formula	symmetry	case	method	remark	result	expt.
B19 MoRh	-	-2.4% uniaxial strain along [100]	v2-sregTM	-	density of states within about 0.2 eV of the Fermi energy 0.837 states/eV per atom; mean magnitude of the group velocity on the Fermi surface 4.758 10⁵ m/s	-
tetragonal LaScAl₂O₆	P4/mmm	+0.75% shear strain between [100] and [001]	DFT-PBEsol	-	hole effective mass m_h* harmonically averaged over directions 0.765 m_e; elastic strain energy 0.223 meV atom⁻¹; σ_shear 0.961 GPa	-
monoclinic C₃Cl₃N₃	C2/c	-	HSE06+D3(BJ)	-	electron effective mass m* 2.19 m_e	-
triclinic Sr₃LaTa₂Fe₂O₁₂	P1	spins alternating (001) planes	DFT-PBEsol	-	volume per atom 12.5 Å³/atom	-
ZnTiN2	I41/amd	-	DFT-PBEsol	-	reflectivity at 589 nm 48.37 %; RI at 589 nm 4.322; optical extinction coefficient at a wavelength of 589 nm 2.272; RI at 193 nm 2.185; optical extinction coefficient at a wavelength of 193 nm 2.243; lowest zone-centre optic mode frequency (negative when imaginary) -161.7 1/cm	-
monoclinic K₂Ti₄O₉	C2/m	-1.2% uniaxial strain along [010]	DD-RSH-CAM	-	theoretical direct band gap 6.745 eV	unstrained K2Ti4O9 (C2/m): band gap 3.54 eV (optical absorption edge)
hexagonal TiAu₂	P6/mmm	-	DFT-PBEsol	-	Debye temperature Θ_D from the average sound velocity 224.8 K	-
orthorhombic Ba₃WN₃	Cmcm	-	DFT (r2SCAN)	-	theoretical density 6.702 g/cm3; average nearest-neighbor distance 2.264 Å; lattice constant a 9.264 Å; length of lattice vector b 11.46 Å; lattice constant c 5.955 Å; average W-site bond length (3 nearest neighbors) 1.880 Å	-
Cs2PdIClBr2	Pm	-	r²SCAN+rVV10	-	E_form -1.54 eV atom⁻¹	-
cubic Mn₂₃C₆	Fm3̄m	at 1.5 GPa	DFT-PBEsol	doubtful	volume per atom 9.2 Å³/atom	Mn23C6 (Fm-3m) at ambient pressure: volume 10.25 Å³/atom (298 K, diffraction)
hexagonal TiCo₇	P6̄m2	-	BLYP	doubtful	density of states within about 0.2 eV of the Fermi energy 1.147 states/eV per atom; spin polarization around the Fermi energy -52.56 %; max. atomic spin moment m_s 1.359 μB	-
orthorhombic MoCo₅Pt₆	Immm	at 4 GPa	EAM (force field)	-	volume per atom 13.1 Å³/atom	-
cubic Ni₂CoPb	F4̄3m	-	DFT-PBEsol	-	theoretical density 12.11 g/cm3; average nearest-neighbor distance 2.575 Å; lattice constant a 5.948 Å; average Pb-site bond length (8 nearest neighbors) 2.575 Å	-
trigonal Cd₆STe₅	P3m1	-	r²SCAN50	-	theoretical energy gap 3.47 eV	-
rhombohedral Ge₂Pb₉C₅	R3m	-	PET-OMAD-S (machine-learned potential)	-	volume per atom 21.5 Å³/atom	-
tetragonal SmNi₂Sb₂	I4/mmm	-	SevenNet-0 (machine-learned potential)	not the ground state	volume per atom 20.1 Å³/atom	-
rhombohedral Cu₃AuS₂	R32	+1.5% uniaxial strain along [0001]	GW (G0W0@r²SCAN)	doubtful: the step to a band edge, which was taken from another method's bands, may not hold here	theoretical energy gap 1.47 eV	-
monoclinic NaHSe	P2₁/m	+0.75% shear strain between [001] and [010]	optB86b-vdW	-	electron effective mass m* 0.27 m_e	-
KInBiH	P3m1	-	DFT (r2SCAN)	-	theoretical energy gap 0.32 eV	-
tetragonal Cd₄SnSe₅	I4̄	-	hybrid DFT (HSE06)	-	theoretical density 5.202 g/cm3; average nearest-neighbor distance 2.692 Å; lattice constant a 9.890 Å; lattice constant c 6.286 Å; average Sn-site bond length (4 nearest neighbors) 2.895 Å	-
triclinic C₁₀H₁₂Br₂CuN₄O₂	P1̄	at 1 GPa	r²SCAN+D3(BJ)	-	volume per atom 9.9 Å³/atom	C10H12Br2CuN4O2 (P-1) at ambient pressure: volume 10.84 Å³/atom (123 K, diffraction)
cubic ZrOs₂Sn	Fm3̄m	-	hybrid DFT (HSE06)	doubtful: it includes the strain energy of another functional's geometry	E_form -0.46 eV atom⁻¹	-
orthorhombic Cd₂ZnS₂Se	Imm2	-	DFT (r2SCAN)	-	electron effective mass m* 0.14 m_e	-
orthorhombic MgVO₃	Cmcm	+2.4% biaxial strain in the (100) plane	DFT (r2SCAN)	-	max. atomic spin moment m_s 1.035 μB; elastic strain energy 12.84 meV atom⁻¹; avg. in-plane stress (+ = tension) 6.291 GPa	-
beta-SnSe	Cmcm	-	HISS	-	theoretical energy gap 0.61 eV	SnSe (orthorhombic distorted rocksalt): band gap 0.9 eV
rhombohedral Zr₂BiAs	R3̄m	-	AM05	-	volume per atom 22.9 Å³/atom	-
tetragonal Ag₃GaTe₄	I4̄2m	-	DFT (r2SCAN)	-	bulk modulus B_0 47 GPa	-
orthorhombic Ag₂O₃	Fdd2	-	hybrid DFT (HSE06)	-	theoretical direct band gap 1.913 eV	-
monoclinic ordered MoSSe₀.₅Te₀.₅	P2₁/m	-	BEEF-vdW	-	reflectivity at 589 nm 37.22 %; RI at 589 nm 3.655; optical extinction coefficient at a wavelength of 589 nm 1.272; RI at 193 nm 1.503; optical extinction coefficient at a wavelength of 193 nm 2.005	-
tetragonal PdNiSn₂	P4mm	+1.5% biaxial strain in the (001) plane	DFT (LDA)	-	density of states within about 0.2 eV of the Fermi energy 0.420 states/eV per atom; mean magnitude of the group velocity on the Fermi surface 5.615 10⁵ m/s	-
trigonal RbGeBiI₆	P312	-	PET-OMat-S+D3(BJ) (machine-learned potential)	without LO-TO splitting	top zone-centre optical mode 146 1/cm	-
NiAs-type PdTe	-	-	DFT (r2SCAN)	-	density of states within about 0.2 eV of the Fermi energy 0.504 states/eV per atom; mean magnitude of the group velocity on the Fermi surface 5.909 10⁵ m/s; G_H 19.61 GPa; polycrystalline Young's modulus (Hill) 55.39 GPa; c11 137.6 GPa; c12 105.2 GPa	-